wurtzite CdSe in P63mc, #186 was studied in r²SCANh, where its ε(0) equals 9.3. As measured, it has a static permittivity of 9.7. ferruccite (NaBF4) in Cmcm, #63 was studied in BEEF-vdW, where its volume equals 12.7 Å3/atom. Experiment gives it a volume of 12.11 Å³/atom (diffraction).